First-principles data

Task: estimate the DFT (LDA) result for Ti$_2$Rh (I4/mcm, tetragonal).
Answer: average DOS within approximately ±0.4 eV of the Fermi level 1.506 states/eV per atom

Task: estimate the DFT (r2SCAN) result for a N dopant on a C site (N$_{\mathrm{C}}$) in rock-salt VC (Fm$\bar{3}$m, cubic) (1 in 16).
Answer: cell parameter a 4.146 Å, avg. dopant–NN distance (6 neighbors) 2.133 Å and volumetric strain based on volume per atom -0.130 %

Q: What does MACE-MPA-0 (machine-learned potential) give for K3RbCd4Cl12 (Im-3m) (remark: doubtful: the cell and its end members may not have kept one structure)?
A: The formation energy referenced to the Pm$\bar{3}$m phases of RbCdCl$_3$ and KCdCl$_3$ is -0.203 meV atom⁻¹.

Q: What does PET-OMat-S (machine-learned potential) give for ordered Sn$_{0.25}$Si$_{0.75}$ (Cmcm, orthorhombic)?
A: The volume per atom is 23.7 Å3/atom.

Q: What does optB88-vdW give for a neutral vacancy (V$_{\mathrm{Si}}$) (site 2 of 2) in Si-XII (32-atom cell, from the pure elements) (remark: doubtful: it includes the strain energy of another functional's geometry)?
A: The ΔE$_f$ is 2.91 eV.

Task: estimate the DFT (PBEsol) result for the (110) surface of Ba2PtH6 (Cmce) (10.9 Å film).
Answer: surface energy γ 0.56 J/m²

Task: estimate the PET-OMat-S (machine-learned potential) result for a (10$\bar{1}$0)-oriented Li$_6$AgZn surface (R$\bar{3}$m, rhombohedral) (6.5 Å film).
Answer: surface energy γ 0.63 J/m²

Q: What does DFT (PBEsol) give for Li$_4$Ag$_2$PbBi (R3m, rhombohedral)?
A: The second-order elastic constant C$_{33}$ is 100.1 GPa, the second-order elastic constant C$_{44}$ is 18.30 GPa, the Poisson's ratio (Voigt–Reuss–Hill average) is 0.316, the longitudinal acoustic velocity (polycrystalline average) is 3.130 km s⁻¹, the transverse sound velocity v$_t$ of the polycrystalline aggregate is 1.625 km s⁻¹ and the Debye temperature Θ$_D$ from the average sound velocity is 204.4 K.

Q: What does PET-OMAD-S (machine-learned potential) give for GaAlPSb (R3m)?
A: The isotropic shear modulus μ (Hill approximation) is 32.27 GPa, the isotropic Young's modulus in the Voigt–Reuss–Hill (VRH) scheme is 82.60 GPa, the second-order elastic constant C$_{11}$ is 110.8 GPa, the second-order elastic constant C$_{12}$ is 39.10 GPa, the second-order elastic constant C$_{13}$ is 35.72 GPa and the second-order elastic constant C$_{33}$ is 120.1 GPa.

Q: What does DFT (PBE) give for a (10$\bar{1}$0)-oriented alpha-Zr surface (11.0 Å film)?
A: The electron work function is 3.91 eV.
In experiments on Zr (α, P63/mmc), the work function is 4.05 eV.

Q: What does DFT (PBE) give for AlIn$_2$Ga$_3$N$_6$ (Cm, monoclinic)?
A: The average electron effective mass is 0.12 m_e.

Task: estimate the DFT (r2SCAN) result for a neutral Al vacancy (V$_{\mathrm{Al}}$) (site 3 of 3) in ordered Ga$_{0.25}$Al$_{0.75}$N (P3m1, trigonal) (32-atom cell, from the pure elements) (remark: doubtful: it includes the strain energy of another functional's geometry).
Answer: ΔE$_f$ 9.60 eV

Task: estimate the DFT (LDA) result for neutral Mo on the W site (Mo$_{\mathrm{W}}$) in W$_2$Mo (P$\bar{3}$m1, trigonal) (27-atom cell).
Answer: average DOS within approximately ±0.4 eV of the Fermi level 0.537 states/eV per atom

Q: What does DFT (PBEsol) give for the (100) surface of TaW (Cmmm) (4.8 Å film)?
A: The electron work function is 3.85 eV.

Task: estimate the PET-OMat-S (machine-learned potential) result for Sc$_4$FeCo$_3$Rh$_4$ (P2/m, monoclinic).
Answer: volume per atom 15.2 Å3/atom

Q: What does DFT (r2SCAN) give for a (111) film of Fe3Pt (about 9 Å thick)?
A: The electron work function is 4.94 eV.

Q: What does rSCAN give for a (11$\bar{2}$0)-oriented CdSnAs$_2$ surface (R$\bar{3}$m, rhombohedral) (4.0 Å film)?
A: The calculated minimum direct band gap is 1.637 eV.
In the lab, bulk CdSnAs2 (I-42d) shows a band gap of 0.26 eV.

Q: What does HSEsol give for the (11-20) surface of Al3NPAs (P3m1) (7.3 Å film)?
A: The electron affinity (EA) is 3.72 eV.

Q: What does MACE-MPA-0 (machine-learned potential) give for a neutral O vacancy (V$_{\mathrm{O}}$) (site 2 of 4) in CaZrTa$_2$O$_8$ (C2, monoclinic) (24-atom cell, from the pure elements)?
A: The ΔE$_f$ is 5.76 eV.

Q: What does DFT (PBE) give for the (110) surface of YSc4N5 (I4/m) (15.3 Å film) (remark: doubtful: it includes the strain energy of another functional's geometry)?
A: The surface energy γ is 1.78 J/m².

Q: What does DFT (PBE) give for Ga$_2$AlAsSb$_2$ (P3m1, trigonal) (remark: without LO-TO splitting)?
A: The highest optical phonon frequency at Γ is 343 cm-1.

Q: What does DFT (PBEsol) give for MgZnBi$_4$O$_{12}$ (Pm, monoclinic)?
A: The isotropic shear modulus μ (Hill approximation) is 48.89 GPa, the isotropic Young's modulus in the Voigt–Reuss–Hill (VRH) scheme is 124.5 GPa, the highest phonon frequency at q = 0 for the cell used in the calculation is 632.5 cm-1, the formation energy referenced to the Pmn21 phases of MgBi$_2$O$_6$ and ZnBi$_2$O$_6$ is 0.116 meV atom⁻¹, the Poisson's ratio (Voigt–Reuss–Hill average) is 0.273 and the longitudinal acoustic velocity (polycrystalline average) is 4.501 km s⁻¹.

Task: estimate the DFT (PBEsol) result for BaMg$_2$PbSb (Pmm2, orthorhombic).
Answer: Sb–neighbour distance averaged over the 4 closest atoms 2.918 Å

Task: estimate the DFT (PBE) result for a (10$\bar{1}$0)-oriented wurtzite InAs surface (15.1 Å film).
Answer: electron affinity (EA) 4.51 eV
As measured, InAs (cubic, F-43m) has an electron affinity of 4.9 eV.